DFT results

With r2SCAN0, we obtain for holmium manganite (P63cm, No. 185) (remark: 4f levels left out) a calculated smallest direct gap of 3.79 eV. As measured, HoMnO3 (P63cm) has an optical gap of 1.35 eV (powder, absorption edge). With HSE06, we obtain for δ-diyttrium trisulfide (P21/m, No. 11) (geometry optimized with r2SCAN) a calculated smallest direct gap of 2.38 eV. As measured, it has a band gap of 2.58 eV (monoclinic). Calculations on cubic barium zirconium oxide with r2SCAN+rVV10 yield a calculated smallest direct gap of 3.95 eV. Experiment gives it a smallest direct gap of 4.89 eV (cubic perovskite, UV-visible transmittance). With CAM-B3LYP, we obtain for CsBiGeS4 (P21/c, No. 14) (using the r2SCAN-rVV10 relaxed structure) a calculated smallest direct gap of 5.36 eV. Calculations on BaLa2In2S7 (barium lanthanum indium sulfide) (Pbam, No. 55) with r2SCAN+D3 yield a calculated smallest direct gap of 1.74 eV. Calculations on Cs2Sb (cesium antimonide) (Pnma, No. 62) (using the r2SCAN-rVV10 relaxed structure) with CAM-B3LYP yield a calculated smallest direct gap of 3.31 eV. Calculations on indium sesquitelluride (Imm2, No. 44) with HSE06 yield a calculated smallest direct gap of 0.98 eV. Experimentally, In2Te3 (F-43m) has a smallest direct gap of 1.14 eV (298 K). With SCAN, we obtain for Be4Si2O7(OH)2 (Cmc21) a calculated smallest direct gap of 6.81 eV.